{"compound": "Mg2PdAg", "space_group": "Fm-3m", "method": "DFT (r2SCAN)", "density ρ [g/cc]": 6.495, "average distance from each atom to its closest neighbor [Å]": 2.795, "a [Å]": 6.454, "⟨d⟩ from the Pd site to its 8 NNs [Å]": 2.795}
{"compound": "Na2RbSbO4", "space_group": "I-42m", "system": "+3% isotropic strain within the (001) plane", "method": "DFT (r2SCAN)", "a [Å]": 6.130, "unit-cell parameter c [Å]": 7.440, "density ρ [g/cc]": 3.768, "average distance from each atom to its closest neighbor [Å]": 2.150, "shortest Rb nearest-neighbour distance [Å]": 2.968, "d_max from Rb to its first coordination shell [Å]": 3.082}
{"compound": "Ga2AgAsS2", "space_group": "I-4m2", "system": "pressure: 1 GPa", "method": "DFT-PBEsol", "remark": "without LO-TO splitting", "top zone-centre optical mode [cm^-1]": 343}
{"compound": "LaTaNbCu2", "space_group": "I-4m2", "method": "DFT (r2SCAN)", "ΔE_f [eV per atom]": 0.21}
{"compound": "InMgCa", "space_group": "P4/nmm", "system": "pressure: 2 GPa", "method": "DFT (r2SCAN)", "remark": "without LO-TO splitting", "top zone-centre optical mode [cm^-1]": 254}
{"compound": "rock-salt CrC", "system": "+1.6% isotropic strain within the (110) plane", "method": "PBEsol+DMFT", "maximum long-time d-shell magnetic moment in the paramagnetic phase [μB]": 0.774, "maximum short-time (τ = 0) d-shell moment [μB]": 2.046, "m*/m_band": 1.841}
{"compound": "MoTi3Si2", "space_group": "Fmm2", "method": "DFT-PBEsol", "mean atomic volume [Å³ per atom]": 14.8}
{"compound": "CoHfGe2", "space_group": "P4/nmm", "method": "DFT (r2SCAN)", "density of states within about 0.2 eV of the Fermi energy [states/eV per atom]": 0.429}
{"compound": "GaZrSc2O", "space_group": "P4/mmm", "method": "WC", "density of states within about 0.2 eV of the Fermi energy [states/eV per atom]": 0.687}
{"compound": "Cd2MgS3", "space_group": "P3m1", "method": "hybrid DFT (HSE06)", "lowest ω_opt(Γ) (< 0 if imaginary) [cm^-1]": 29.56}
{"compound": "In2Ga2Sb3As", "space_group": "P3m1", "system": "+1.5% biaxial strain in the (0001) plane", "method": "DFT (LDA)", "density of states within about 0.2 eV of the Fermi energy [states/eV per atom]": 0.086, "E_strain [meV atom⁻¹]": 4.287, "mean biaxial stress (tension positive) [GPa]": 1.529}
{"compound": "Fe3Ti2Y", "space_group": "P4/mmm", "method": "mBEEF", "mean atomic volume [Å³ per atom]": 14.3}
{"compound": "KNaTeBr6", "space_group": "P312", "system": "-0.5% uniaxial strain along [11-20]", "method": "hybrid DFT (HSE06)", "calculated E_gap [eV]": 3.29}
{"compound": "calcium titanate-type Al2MgO4", "system": "ε_[001] = -0.5%, uniaxial", "method": "TM", "calculated lowest direct band-gap energy E_dir [eV]": 5.349}
{"compound": "AlB2-type MnB2", "space_group": "P6/mmm", "system": "+2.25% shear strain between [0001] and [11-20]", "observed": "unstrained MnB2 (P6/mmm): ordered moment = 2.6 μB (powder, for Mn, neutron diffraction)", "method": "optB88-vdW", "density of states within about 0.4 eV of the Fermi energy [states/eV per atom]": 0.283, "maximum site-projected spin moment [μB]": 2.275, "E_strain [meV atom⁻¹]": 1.499, "shear stress σ_s [GPa]": 2.787}
{"compound": "BiAlScLiO6", "space_group": "R3", "system": "ε_[1-100] = -1.5%, uniaxial", "method": "PET-OMat-S (machine-learned potential)", "mean atomic volume [Å³ per atom]": 11.3}